Computed values

ZrTi₂Al₂ (space group P4/mbm) by HSE06 (remark: without LO-TO splitting) => highest-frequency Γ mode without LO–TO splitting 437 cm^-1
Cd₃HgSb₄As₄ (space group R3m), (0001) biaxial strain, ε = +4.5% by r2SCAN-L => density of states within about 0.4 eV of the Fermi energy 0.319 states/eV per atom, average in-plane normal stress (+ tensile, − compressive) 2.259 GPa
LiYC (space group F-43m) by PBEsol => harmonic average of the effective mass of holes over crystal directions 0.919 mₑ, Voigt–Reuss–Hill shear modulus 42.55 GPa, Hill-averaged Young's modulus 111.0 GPa, elastic stiffness coefficient c11 212.8 GPa, elastic stiffness coefficient c12 35.59 GPa
PtGaAgZn (space group P4mm) by PBEsol => mean atomic volume 15.5 A^3/atom
D019 Fe3Sn (space group P63/mmc), -2.4% biaxial strain in the (0001) plane by r2SCAN+SOC => total magnetic moment per atom 1.96 μB per atom [experiment: Fe3Sn (P63/mmc): net moment = 1.7 μB/atom (at 2 K, by SQUID magnetometry, on a single crystal)]
Hf5Pt3 (space group P-4m2) by PBEsol => K0 174 GPa
VIr (space group Pmma) by HSE06 => calculated electronic band gap 0.00 eV
InGaZnO4 (space group R3m) by PBEsol => calculated electronic band gap 1.21 eV [experiment: InGaZnO4 (R-3m): band gap = 3.5 eV (single crystal)]
Sr₃CaHg₂Ge₂ (space group P4̄m2) by r2SCAN => ρ_calc 6.173 g/cc, average nearest-neighbour interatomic distance 3.309 Å, lattice constant a 5.467 Å, unit-cell parameter c 7.645 Å, average distance between Sr and its 8 nearest neighbours 3.354 Å, average distance between Ca and its 8 nearest neighbours 3.284 Å
Ta₃MoSiP₃ (space group Amm2) by r2SCAN+D3(BJ)-ATM => density of states within about 0.2 eV of the Fermi energy 0.229 states/eV per atom
infinite-layer SrCuO₂ by r2SCAN => mean atomic volume 13.2 A^3/atom
CaZn (space group Pm3̄m) by HSE12s (remark: without LO-TO splitting) => highest-frequency Γ mode without LO–TO splitting 156 cm^-1
Sc₂GaAl₂N₅ (space group R3̄m) by PBEsol => Debye characteristic temperature from elastic data 892.5 K
Zr₂NbCo₂ (space group Immm), (001) biaxial strain, ε∥ = +3.6%, ε⊥ = 0 by r2SCAN => lowest zone-center optical phonon frequency (negative if imaginary) 118.3 cm^-1
HfTi₃S₃Se₅ (space group Pm) by rVV10 => density of states within about 0.4 eV of the Fermi energy 0.308 states/eV per atom
IrAl4 (space group R-3m) by HISS => calculated electronic band gap 0.00 eV